cesium sodium manganese fluoride Cs2NaMnF6 (C2/m) by PBE+U => net magnetic moment 0.40 μB per atom
strontium calcium ruthenium oxide SrCaRu2O6 (I-42m), uniaxial strain ∥ [100]: -3% by GGA-PBE => net magnetic moment 0.38 μB per atom
rubidium gadolinium silver telluride RbGd2Ag3Te5 (Cmcm) by PBE+U => net magnetic moment 0.00 μB per atom
intermetallic CoNi3 (R-3m), biaxial ε∥ = -1.5%, (0001) plane by r²SCAN => net magnetic moment 0.97 μB per atom [experiment: unstrained CoNi3 (alloy, Fm-3m): saturation moment per atom = 0.9625 μB (magnetic induction)]